Simulation summary

CsRb3F4 (space group Pm-3m) by PBEsol -> one-third of the trace of the high-frequency dielectric tensor 2.220, directionally averaged long-wavelength refractive index 1.490, refractive index difference ne − no 0.000
Cs2 H6 O6 Sn1 (space group No. 148) by PBE -> one-third of the trace of the high-frequency dielectric tensor 2.748, directionally averaged long-wavelength refractive index 1.657, refractive index difference ne − no 0.026
Al4 As3 P1 (space group No. 215) by RPBE -> one-third of the trace of the high-frequency dielectric tensor 9.033, directionally averaged long-wavelength refractive index 3.005, refractive index difference ne − no 0.000
LiNbO3-type MgSiO3 by PBEsol -> one-third of the trace of the high-frequency dielectric tensor 3.352, directionally averaged long-wavelength refractive index 1.831, refractive index difference ne − no 0.008; vs lab value: MgSiO3 (enstatite (orthorhombic), Pbca): size of the birefringence = 0.009; MgSiO3 (Pbca): electronic permittivity = 2.76 (along a, 60 K, polarised infrared reflectance); MgSiO3 (clinoenstatite): refractive index = 1.654 (at 589 nm, single value for biaxial crystal)
HfZrSi2O8 (space group Imm2) by PBEsol -> one-third of the trace of the high-frequency dielectric tensor 4.498, directionally averaged long-wavelength refractive index 2.121
rocksalt RbCl (space group No. 225) by PBEsol -> one-third of the trace of the high-frequency dielectric tensor 2.393, directionally averaged long-wavelength refractive index 1.547, refractive index difference ne − no 0.000; vs lab value: electronic permittivity = 2.19, refractive index = 1.479 (at 2000 nm)
S1 Se3 W2 (space group No. 8) by PBE+D3(BJ) -> one-third of the trace of the high-frequency dielectric tensor 12.86, directionally averaged long-wavelength refractive index 3.586
Ca4 Se1 Te3 (space group No. 221) by PBEsol -> one-third of the trace of the high-frequency dielectric tensor 6.647, directionally averaged long-wavelength refractive index 2.578, refractive index difference ne − no 0.000
ScInGeSiO7 (space group P1) by PBEsol -> one-third of the trace of the high-frequency dielectric tensor 3.708, directionally averaged long-wavelength refractive index 1.925
Mg1 O6 Ta2 (space group No. 38) by PBEsol -> one-third of the trace of the high-frequency dielectric tensor 2.923, directionally averaged long-wavelength refractive index 1.710; vs lab value: Mg1 O6 Ta2 (P42/mnm): refractive index = 2.18 (along c, direct focusing in a polarizing microscope)
ilmenite-type LiAsO3 (space group R-3) by PBE -> one-third of the trace of the high-frequency dielectric tensor 3.610, directionally averaged long-wavelength refractive index 1.900, refractive index difference ne − no -0.245
O4 Sn1 Ti1 (space group No. 65) by PBEsol -> one-third of the trace of the high-frequency dielectric tensor 5.802, directionally averaged long-wavelength refractive index 2.409